Computed values

ordered MoSe$_{0.5}$Te$_{1.5}$ (P3m1); HSE06@PBE; calculated band gap: 0.86 eV
SiNbCN (P4/mmm); PBE; calculated band gap: 0.00 eV
Cd5S2SeTe2 (I-4m2); PBE; calculated band gap: 0.40 eV
ordered Ge$_{0.5}$Si$_{0.5}$O$_{2}$ (P$\bar{4}$2$_{1}$m); PBE0@PBE; calculated band gap: 5.72 eV
CsO$_{3}$Cl (R3m), (11$\bar{2}$0) in-plane biaxial strain of +1.5%; PBE0@PBE; calculated band gap: 7.86 eV
WRuN2 (P3m1); HSEsol; calculated band gap: 0.00 eV
Sr$_{2}$RuTiO$_{6}$ (P4/mmm); PBE; calculated band gap: 0.00 eV
NaAlTe$_{2}$ (I4/mcm), under uniaxial strain of +1.5% in the [100] direction; HSEsol; calculated band gap: 1.94 eV
double perovskite Ba$_{2}$CaMoO$_{6}$; HSE06@PBE; calculated band gap: 3.95 eV
Mg$_{2}$TiGeO$_{6}$ (R3); GW (G₀W₀@PBEsol); calculated band gap: 5.58 eV
Cs2TlBiBr6 (Fm-3m); PBE; calculated band gap: 1.75 eV
Ba$_{2}$AlNbO$_{6}$ (P4/mmm); GW (G₀W₀@PBE); calculated band gap: 1.87 eV
ordered CsPbCl$_{1.5}$Br$_{1.5}$ (Cm); HSE06; calculated band gap: 2.25 eV [experimental value: CsPbCl1.5Br1.5 (alloy, Pnma): band gap 2.6 eV (diffuse reflectance)]
alpha-Sn (Fd$\bar{3}$m), at 1.5 gigapascals; PBEsol+SOC; calculated band gap: 0.00 eV [experimental value: Sn (α (gray tin), Fd-3m) at ambient pressure: band gap 0.0 eV (zero-gap)]
PbSnTe$_{2}$ (P4/mmm); PBEsol; calculated band gap: 0.00 eV
MgSn$_{5}$O$_{6}$ (P4mm), (001) in-plane biaxial strain of +1.5%; r2SCAN+rVV10; calculated band gap: 0.77 eV